1. GdSeF [P4/nmm, #129]: HSE calculated E_g (direct) 1.82 eV, calculated band gap including spin-orbit coupling 1.67 eV
2. Cs2MnF8 [Pnma, #62]: HSE calculated E_g (direct) 2.18 eV, calculated band gap including spin-orbit coupling 2.18 eV
3. PbBi2Se4 [R-3m, #166]: HSE calculated E_g (direct) 0.90 eV, calculated band gap including spin-orbit coupling 0.21 eV; vs experimental value: band gap 0.32 eV
4. NaMgVO4 [Pnma, #62]: r2SCAN+U calculated E_g (direct) 4.17 eV
5. ordered Mg0.25Cd0.25Zn0.5O [I-42m, #121]: HSE calculated E_g (direct) 2.48 eV
6. lithium ditungstate [P-1, #2]: HSE calculated E_g (direct) 5.20 eV; vs experimental value: band gap 4.03 eV (powder, UV-Vis diffuse reflectance)
7. CuMg2InS4 [I-42m, #121]: HSE calculated E_g (direct) 2.41 eV, calculated band gap including spin-orbit coupling 2.39 eV
8. Cu2MgSiSe2S2 [C2]: HSE calculated E_g (direct) 2.54 eV, calculated band gap including spin-orbit coupling 2.51 eV